First-principles data

According to PET-OMAD-S (machine-learned potential), BeHgGe2As4 (Aem2) has a cell volume per atom of 22.2 Å³/atom.

According to SevenNet-l3i5 (machine-learned potential), Ga7P5Sb2 (R3m) has a lowest optical-branch frequency at the BZ center (negative for an imaginary mode) of 30.98 cm^-1.

According to DFT-PBEsol, CoAl2 (Fm-3m, cubic) has a lowest optical-branch frequency at the BZ center (negative for an imaginary mode) of 282.3 cm^-1.

At the PET-MAD-S 1.6 (machine-learned potential) level, Y3RuPb3Ge2 (P-62m) shows a formation enthalpy of -0.54 eV per atom.

At the DD-RSH-CAM level, Pb2ZnGe2O7 (P-42_1m, tetragonal) shows a theoretical direct band gap of 4.608 eV and a median optical transition energy of 9.907 eV.

According to vdW-DF3-opt1, CdPb4Te5 (I4/mmm, tetragonal) (remark: doubtful: the gap is so narrow that the bands may be inverted) has an electron effective mass of 0.15 m_e.

According to PET-OMat-S (machine-learned potential), WCu2Zn (P4/mmm) has a cell volume per atom of 13.4 Å³/atom.

At the DFT-HSE06 level, SrCaPt6Al4 (P6/mmm, hexagonal) shows a lowest optical-branch frequency at the BZ center (negative for an imaginary mode) of 37.31 cm^-1.

According to TASK, CdZnGeSe4 (I-4, tetragonal) ((001) plane strained biaxially by -1.5%) has a theoretical direct band gap of 2.077 eV.

According to HISS, NpI3 (P6_3/m, hexagonal) (remark: not the ground state) has a magnetization M of 1.00 μB per atom.

According to DFT-r2SCAN, Lu6O3N2 (C2/m, monoclinic) ((100) plane strained biaxially by -0.75%) has a unit-cell parameter a of 5.794 Å, a length of lattice vector b of 9.907 Å, a lattice constant c of 5.723 Å, a density ρ of 12.05 g/cc, a mean nearest-neighbor separation of 2.300 Å and a shortest Lu–neighbor distance in the first coordination shell of 2.282 Å.

According to SevenNet-0 (machine-learned potential), ZnSnO3 (Amm2, orthorhombic) has a bulk modulus of 79 GPa.

At the TASK level, YIrH6 (R-3m, rhombohedral) shows an electron effective mass of 0.61 m_e.

At the DFT-HSE06 level, TaTiW2 (P4_2/mmc, tetragonal) shows a theoretical band-gap energy of 0.00 eV.

According to SevenNet-l3i5 (machine-learned potential), PbPtN (P4_2/mmc, tetragonal) has a cell volume per atom of 20.7 Å³/atom.

According to AM05, RbMg4Sb3 (P4/mmm, tetragonal) (under uniaxial strain of +0.5% in the [001] direction) has an electron effective mass of 0.37 m_e.

At the DFT-r2SCAN level, Hg2Mg6S7Se (P3m1) shows a cell volume per atom of 23.9 Å³/atom.

At the rev-vdW-DF2 level, C2GeSi (R3m, rhombohedral) ((0001) plane strained biaxially by -2%) shows a cell volume per atom of 11.7 Å³/atom.

According to DFT-HSE06, SnZnSeTe (R3m) has a theoretical band-gap energy of 0.56 eV.

At the DFT-r2SCAN level, NaLiBa2Nb4O12 (I4/mmm, tetragonal) (external pressure of 9 GPa) shows a unit-cell parameter a of 7.893 Å, a lattice constant c of 7.892 Å, a density ρ of 5.863 g/cc, a mean nearest-neighbor separation of 2.110 Å and a ΔV/V of -5.447 %.

At the DFT-r2SCAN level, NbV2C2 (R-3m, rhombohedral) shows a cell volume per atom of 11.1 Å³/atom.

At the DFT-HSE06 level, MnRhCoGe (F-43m, cubic) shows a magnetization M of 1.32 μB per atom. In experiments on it, the saturation moment per atom is 1.225 μB (LiMgPdSn-type (Y-type) cubic Heusler, 5 K, vibrating sample magnetometry up to 50 kOe).

According to rVV10, Rh5Co (P-3m1, trigonal) ((0001) plane strained biaxially by +0.5%) has a magnetization M of 0.34 μB per atom.

At the DFT-PBEsol level, In2Si2O7 (C2/m, monoclinic) ((010) plane strained biaxially by -4.5%) shows an electron effective mass of 0.36 m_e.

According to DFT-PBEsol, Hf4InGa (Cmmm, orthorhombic) (under uniaxial strain of +1.2% in the [010] direction) has an average DOS within approximately ±0.2 eV of the Fermi level of 0.424 states/eV per atom, an energy difference ΔE with respect to the unstrained lattice of 0.384 meV atom⁻¹ and an applied uniaxial stress (σ > 0 for tension) of 0.419 GPa.

According to DFT-PBEsol, SrAu2S2 (P-3m1) has a lowest optical-branch frequency at the BZ center (negative for an imaginary mode) of 34.50 cm^-1.

At the DFT-PBEsol level, Ag2GeSiTe4 (C2) (remark: doubtful: a label or description may not fit the structure that was computed) shows an energy per atom referenced to the Fmm2 atomic arrangement of 32.95 meV atom⁻¹.

According to DFT (LDA), BaSrGa2 (P-1, triclinic) (P-1 configuration, 67% heteroatomic pairs) (remark: doubtful: it includes the strain energy of another functional's geometry) has an energy per atom referenced to the Cmcm atomic arrangement of -3.183 meV atom⁻¹.

According to DFT-HSE06, NaHg2GaS4 (Ama2) has a theoretical band-gap energy of 1.50 eV.

According to BLYP, wolframite-type MgWO4 (P2/c, monoclinic) ((001) plane strained biaxially by +0.5%) has an electron effective mass of 2.09 m_e.

At the DFT-HSE06 level, C16Co2F24Se8 (P-1, triclinic) shows a maximum site-projected spin moment of 1.391 Bohr magnetons.

According to HSEsol, L12 Ni3Sn has a theoretical band-gap energy of 0.00 eV. Measurements on Ni3Sn (P63/mmc) find a band gap of 0 eV (metallic, no gap).